Computed values

orthorhombic RuIr$_2$NbO$_8$ (ruthenium iridium niobium oxide) (Imm2), +1.5% [100]/[010] shear strain by RPBE -> electronic density of states near the Fermi level (within about 0.4 eV) 0.409 states/eV per atom
trigonal AlB$_5$N$_4$Sb$_2$ (P3m1) by r2SCAN+rVV10 -> cell volume per atom 12.3 Å^3/atom
ordered GeS$_{0.5}$Se$_{0.5}$, atomically thin sheet, uniaxial ΔL/L$_0$ = +0.5% along the in-plane direction orthogonal to a shortest lattice vector by DFT-LDA -> strain energy per atom 0.038 meV/atom, uniaxial stress (tension positive) 0.110 N/m
hexagonal rubidium fluoride (RbF) (P6$_3$/mmc) by MS2 (remark: doubtful) -> lowest zone-centre optic mode frequency (negative when imaginary) -99.30 cm-1
trigonal Ga$_6$PAs$_5$ (P3m1), (10$\bar{1}$0) plane strained biaxially by +1.2% by PBE0@PBE -> calculated E$_g$ (direct) 1.792 eV
tetragonal CoPdPt$_2$Ge$_2$Si$_2$ (I4mm), (001) plane strained biaxially by +1% by revPBE -> calculated band gap 0.00 eV
hexagonal MoSSe (P6$_3$mc), ε$_{biax}$ = +2.4% in the (0001) plane, all other strains zero by GFN1-xTB (tight binding) (remark: doubtful: it relaxed to a cell whose proportions differ from the given one's by over 8%) -> calculated E$_g$ (direct) 1.049 eV
tetragonal Cs$_2$InYBrCl$_5$ (I4mm), same cell size and shape as Cs$_2$InBiBrCl$_5$ by DFT (PBE) -> mean nearest-neighbour distance 2.931 Å, average nearest-neighbor distance at the 6-coordinate Y site 2.677 Å
monoclinic TiRu$_3$O$_8$ (titanium ruthenium oxide) (P2/m) by SevenNet-l3i5 (machine-learned potential) (remark: without LO-TO splitting) -> ω$_{max}$(Γ) 664 cm-1
cubic caesium lead bromide (Pm$\bar{3}$m), (001) plane strained biaxially by +1.5% by HSE06@PBE -> calculated band gap 1.97 eV
rhombohedral ordered PbGe$_{0.5}$Si$_{0.5}$ (R3m) by MACE-MPA-0 (machine-learned potential) -> bulk elastic modulus 41 GPa
Li2NbBiO6 (R3), R3 order with 46% unlike pairs by DFT (PBEsol) -> cell length a 5.346 Å, unit cell dimension c 14.29 Å, mass density 5.800 g cm⁻³, mean nearest-neighbour distance 2.015 Å
cubic Cs3Sb (Fm-3m) by HSE06@PBE -> calculated band gap 1.19 eV [measured: band gap 1.6 eV (DO3)]
cubic intermetallic Ni$_3$Pd (Fm$\bar{3}$m), under 2 GPa by DFT (PBE) -> electronic density of states near the Fermi level (within about 0.2 eV) 1.528 states/eV per atom, spin polarisation near the Fermi level -65.97 %, maximum site-projected spin moment 0.661 μB
trigonal LaCuO$_2$ (lanthanum copper oxide) (P3m1) by RPBE -> N(E$_F$) 0.136 states/eV per atom
SbVN$_2$Cl$_2$, atomically thin sheet by DFT (PBE) -> work function 5.64 eV
monoclinic tetraphosphorus pentasulfide (P$_4$S$_5$) (P2$_1$/m), +5.4% [100]/[010] shear strain by DFT-LDA -> calculated E$_g$ (direct) 2.017 eV
HfTi3O8 (C2/m), +0.75% uniaxial strain along [001] by optB86b-vdW -> calculated band gap 1.90 eV
zincblende iron mononitride (F$\bar{4}$3m), (001) plane strained biaxially by +1.2% by DFT (PBEsol) -> mass density 6.280 g cm⁻³, mean nearest-neighbour distance 1.817 Å, minimum first-shell coordination distance d$_{min}$ of Fe 1.817 Å, largest Fe–ligand distance in the first coordination shell 1.817 Å, strain perpendicular to the (001) plane -1.735 %
rhombohedral In$_2$CTe (R3m), (0001) plane strained biaxially by +2% by MACE-MPA-0 (machine-learned potential) -> cell volume per atom 25.9 Å^3/atom
HgF2 (Fm-3m) by GW (G0W0@PBE) -> calculated band gap 2.35 eV
orthorhombic HfZrCr$_3$N$_5$ (hafnium zirconium chromium nitride) (Imm2) by rSCAN -> calculated band gap 0.00 eV
trigonal ScBiIn$_2$O$_6$ (scandium bismuth indium oxide) (P$\bar{3}$m1) by MACE-MPA-0 (machine-learned potential) -> G$_{VRH}$ 46.79 GPa, Young's modulus E in the Hill approximation 126.2 GPa, single-crystal elastic constant C11 204.6 GPa, single-crystal elastic constant C12 131.6 GPa, single-crystal elastic constant C13 101.6 GPa, single-crystal elastic constant C33 183.8 GPa
gallium monophosphide (GaP), atomically thin sheet, same cell size and shape as GaAs by HSE06 hybrid DFT -> EA 4.84 eV
trigonal GeSc$_4$Te$_7$ (P$\bar{3}$m1) by vdW-DF-cx -> directional harmonic mean hole mass ⟨1/m$_h$*⟩⁻¹ 0.392 m_e
rhombohedral ScInGa$_2$O$_6$ (scandium indium gallium oxide) (R3), (0001) plane strained biaxially by -1.5% by HSEsol -> calculated band gap 4.64 eV
tetragonal LaLuAl$_2$O$_6$ (lanthanum lutetium aluminum oxide) (P4/mmm) by SevenNet-0 (machine-learned potential) -> lowest zone-centre optic mode frequency (negative when imaginary) -112.0 cm-1
14H-carborundum (P3m1) by r2SCAN meta-GGA -> cell length a 3.078 Å, unit cell dimension c 35.23 Å, mass density 3.225 g cm⁻³, mean nearest-neighbour distance 1.885 Å, shortest Si–X distance (X any atom) 1.884 Å [measured: a = 3.08, c = 35.277 Å (diffraction); SiC (4H, P63mc): density 3.2 g/cm³]
tetragonal intermetallic Fe$_6$PtAu (P4/mmm) by optB88-vdW (remark: doubtful: it includes the strain energy of another functional's geometry) -> formation energy 0.06 eV per atom
monoclinic Pr$_3$CoGe$_3$ (praseodymium cobalt germanide) (C2/m) by DFT (PBE) -> cell volume per atom 23.3 Å^3/atom
tetragonal ordered Zr$_{0.5}$Hf$_{0.5}$O$_2$ (I$\bar{4}$m2), (001) plane strained biaxially by +1.5% by PET-MAD-S 1.6 (machine-learned potential) -> strain energy per atom 5.334 meV/atom, average of the two in-plane principal stresses (tension taken as positive) 4.019 GPa
WMo (Cmmm), -0.8% uniaxial strain along [001] by DFT (PBE) -> largest Mo–ligand distance in the first coordination shell 2.756 Å, mean transverse strain ε$_{trans}$ 0.249 %